Simulation summary

Q: What does PBEsol give for orthorhombic Mg2Cu3O5 (Imm2)?
A: The mass per unit volume is 5.036 g cm⁻³, the average nearest-neighbour interatomic distance is 1.952 angstrom, the unit cell dimension a is 3.599 angstrom, the lattice constant b is 17.81 angstrom, the c is 3.284 angstrom and the mean distance between the copper site and the 4 closest atoms is 1.944 angstrom.

Q: What does optB88-vdW give for SnZr2WSe8 (P3m1) (on the lattice of SnZr2WS8)?
A: The calculated band gap E_g is 0.00 eV.

Task: estimate the PBEsol result for monoclinic HfCoIr2Si4 (Pm) ((001) biaxial strain, ε = +3%).
Answer: volume 14.6 Å3/atom

Q: What does PET-OMat-S (machine-learned potential) give for monoclinic Co2WMoO8 (P2) (remark: without LO-TO splitting)?
A: The highest phonon wavenumber at q = 0 (without LO–TO splitting) is 816 cm⁻¹.

Task: estimate the LDA result for CuAu-ordered GaAlAs2 (P-4m2) (-1.5% axial strain in the [100] direction).
Answer: m_e* 0.14 m_e

Q: What does PBEsol give for orthorhombic W2MoSi6 (C222) ((010) biaxial strain, ε = -1%)?
A: The distance from Mo to its farthest first-shell neighbor is 2.690 angstrom and the perpendicular strain ε_⊥ along the (010) normal is 0.542 %.

Q: What does r2SCAN give for monoclinic NbTiO4 (Pc) (remark: doubtful)?
A: The density of states within about 0.4 eV of the Fermi energy is 0.385 states/eV per atom and the DOS spin polarization near E_F is 88.69 %.

Task: estimate the r2SCAN result for orthorhombic Ga2AlN3 (Immm).
Answer: m_e* 0.30 m_e

Q: What does LDA give for rhombohedral ScInAl2O6 (R3)?
A: The calculated band gap E_g is 3.37 eV.

Task: estimate the HSE06@PBE result for NiAs-type magnesium telluride (P6_3/mmc).
Answer: calculated smallest direct gap 2.831 eV
Measurements on MgTe (F-43m) find a band gap of 3.6 eV.

Task: estimate the PBE result for 24R-silicon carbide (at a pressure of 4 GPa).
Answer: unit cell dimension a 3.077 angstrom, c 60.36 angstrom, mass per unit volume 3.230 g cm⁻³, average nearest-neighbour interatomic distance 1.884 angstrom, minimum distance from Si to its nearest neighbors 1.883 angstrom and distance from Si to its farthest first-shell neighbor 1.891 angstrom
Experiment gives SiC (21R (ccchcch stacking), R3m) at ambient pressure a = 3.073, c = 52.78 Å (hexagonal axes). Experiment gives SiC (6H, P63mc) a density of 3.22 g/cm³ (ceramic, commercial pressure-densified, proprietary additives).

Q: What does PBE give for tetragonal SrAgOF (P4/nmm)?
A: The m_e* is 0.40 m_e.

Q: What does r2SCAN give for orthorhombic Hf3Zr2N5 (Immm) ((100) biaxial strain, ε = -2%)?
A: The distance from N to its farthest first-shell neighbor is 2.302 angstrom and the perpendicular strain ε_⊥ along the (100) normal is 1.435 %.

Task: estimate the GFN1-xTB (tight binding) result for a 2D sheet of NbSe2 (niobium diselenide) (uniaxial strain of +1.5% in the sheet plane, transverse to the shortest primitive vector, no Poisson relaxation) (remark: without LO-TO splitting).
Answer: highest phonon wavenumber at q = 0 (without LO–TO splitting) 260 cm⁻¹

Task: estimate the PBE result for trigonal Sc2TaNbN4 (P3m1) ((11-20) biaxial strain, ε = -1.2%).
Answer: perpendicular strain ε_⊥ along the (11-20) normal 0.704 %

Q: What does PW91 give for a sheet of FeOCl?
A: The total magnetic moment per atom is 1.29 μB per atom.